First-principles data

When CdS (P63mc) is measured, the volume is 25.12 Å³/atom (diffraction). PBE+D3(BJ) gives wurtzite CdS (P63mc) an average volume per atom of 25.2 Å³ per atom.

RPBE predicts that rhombohedral Fe2BiLaO6 (R32, #155) (5 GPa) has a magnetization M of 0.62 Bohr magnetons per atom.

r²SCAN+D4 predicts that orthorhombic Zn6MgO7 (Imm2, #44) has a directional harmonic mean hole mass ⟨1/mh*⟩⁻¹ of 0.639 m₀.

DFT-r2SCAN gives cubic CdKI3 (Pm-3m, #221) an average volume per atom of 42.0 Å³ per atom.